SiGe₅N₈ [Pm], C replacing N (site 4 of 8), 1 in 16 by HSE06@PBE (remark: doubtful) -> calculated largest energy gap near the Fermi level 1.984 eV
Ruddlesden–Popper Ba₃Zr₂O₇, neutral vacancy on the O sublattice (site 2 of 3), 24-atom cell by HSEsol -> calculated largest energy gap near the Fermi level 2.942 eV, calculated energy of the lowest unoccupied state relative to the highest occupied state 0.000 eV
LiOH, neutral vacancy on the Li sublattice in a sheet, 24-atom cell by HSE06@PBE -> calculated largest energy gap near the Fermi level 3.334 eV, calculated energy of the lowest unoccupied state relative to the highest occupied state 2.339 eV, total spin moment per cell 1 μ_B, highest spin moment of any atom 0.288 μ_B
In₂GaAl₂P₅ [R3m], Si replacing In (site 1 of 2), 1 in 8 by r2SCAN -> calculated largest energy gap near the Fermi level 1.259 eV, calculated energy of the lowest unoccupied state relative to the highest occupied state 0.000 eV
GeSiO₄ [Pmn2₁], neutral Si-on-Ge antisite, 48-atom cell by HSE06@PBE -> calculated largest energy gap near the Fermi level 4.957 eV, calculated energy of the lowest unoccupied state relative to the highest occupied state 4.957 eV
BaTiO₃ [Amm2], neutral vacancy on the O sublattice (site 1 of 2), under -2.4% of biaxial strain in the (001) plane, 30-atom cell by PBE (remark: doubtful: the moment doesn't fit the electron count, so bands are partly filled on this k-mesh) -> calculated largest energy gap near the Fermi level 1.894 eV, calculated energy of the lowest unoccupied state relative to the highest occupied state 0.000 eV; vs observed: BaTiO3 (perovskite): band gap 3.2 eV (approximate, undoped)
MnNiF₄ [Cmmm] by RPBE -> calculated largest energy gap near the Fermi level 0.783 eV, calculated energy of the lowest unoccupied state relative to the highest occupied state 0.748 eV
GeSb₂Te₄ [R3m], neutral vacancy on the Sb sublattice (site 1 of 2), 28-atom cell by LAK -> calculated largest energy gap near the Fermi level 0.356 eV, calculated energy of the lowest unoccupied state relative to the highest occupied state 0.000 eV
2H-MoTe2 [P63/mmc], Bi substituting for Te, 1 in 16 by PBE -> calculated largest energy gap near the Fermi level 0.523 eV, calculated energy of the lowest unoccupied state relative to the highest occupied state 0.000 eV; vs observed: undoped MoTe2 (2H (alpha), P63/mmc): band gap 0.96 eV (77 K, scanning tunneling spectroscopy)
B₄N₃P [Cm] by r2SCAN+D3(BJ) -> calculated largest energy gap near the Fermi level 1.023 eV, calculated energy of the lowest unoccupied state relative to the highest occupied state 1.023 eV
In₇GaAsSb₇ [P1] by HSE06 -> calculated largest energy gap near the Fermi level 0.248 eV, calculated energy of the lowest unoccupied state relative to the highest occupied state 0.248 eV
H₄MnO₂Cl₂ [C2/m], Br replacing Cl, 1 in 8 by r2SCAN (remark: not the ground state) -> calculated largest energy gap near the Fermi level 3.033 eV, calculated energy of the lowest unoccupied state relative to the highest occupied state 3.033 eV
K₂TaNbO₆ [P4/mmm] by HSE06@PBE -> calculated largest energy gap near the Fermi level 3.494 eV, calculated energy of the lowest unoccupied state relative to the highest occupied state 3.494 eV; vs observed: KTa0.5Nb0.5O3 (alloy): band gap 3.6 eV
Ga₅ScN₆ [R3] by PBE -> calculated largest energy gap near the Fermi level 2.204 eV, calculated energy of the lowest unoccupied state relative to the highest occupied state 2.204 eV
Sc₂Y₂AlN₅ [R3m], neutral vacancy on the Y sublattice (site 1 of 2), 30-atom cell by PBEsol (remark: doubtful: the moment doesn't fit the electron count, so bands are partly filled on this k-mesh) -> calculated largest energy gap near the Fermi level 0.809 eV, calculated energy of the lowest unoccupied state relative to the highest occupied state 0.000 eV
BiSb₃SeTe₅ [R3m], N replacing Se, 1 in 4 by rev-vdW-DF2 -> calculated largest energy gap near the Fermi level 0.318 eV, calculated energy of the lowest unoccupied state relative to the highest occupied state 0.000 eV
CsSb2Se4 [P-1] by mBJ -> calculated largest energy gap near the Fermi level 1.202 eV, calculated energy of the lowest unoccupied state relative to the highest occupied state 1.202 eV
WMoO₄ [P6̄m2], neutral O interstitial, 24-atom cell by LDA -> calculated largest energy gap near the Fermi level 0.483 eV, calculated energy of the lowest unoccupied state relative to the highest occupied state 0.483 eV
corderoite (Hg₃S₂Cl₂), Se replacing Cl, 12.5% Se by r2SCANh (remark: doubtful) -> calculated largest energy gap near the Fermi level 1.558 eV; vs observed: undoped Hg3S2Cl2 (I213): band gap 2.56 eV (indirect)
Hf3Si3N8 [R3] by PBE -> calculated largest energy gap near the Fermi level 2.764 eV, calculated energy of the lowest unoccupied state relative to the highest occupied state 2.764 eV
Sc₃InN₄ [Pm3̄m] by mBJ -> calculated largest energy gap near the Fermi level 1.195 eV, calculated energy of the lowest unoccupied state relative to the highest occupied state 1.195 eV
Al₂PAs [R3m], Cd replacing Al (next to 4 As), 1 in 16 by PBEsol+D3 (remark: doubtful: the moment doesn't fit the electron count, so bands are partly filled on this k-mesh) -> calculated largest energy gap near the Fermi level 0.833 eV, calculated energy of the lowest unoccupied state relative to the highest occupied state 0.000 eV
HfTi₃O₈ [P2] by HSE06 -> calculated largest energy gap near the Fermi level 4.392 eV, calculated energy of the lowest unoccupied state relative to the highest occupied state 4.392 eV
2H-MoS2 [P63/mmc], under +1.5% of biaxial strain in the (0001) plane by PW91 -> calculated largest energy gap near the Fermi level 0.732 eV, calculated energy of the lowest unoccupied state relative to the highest occupied state 0.732 eV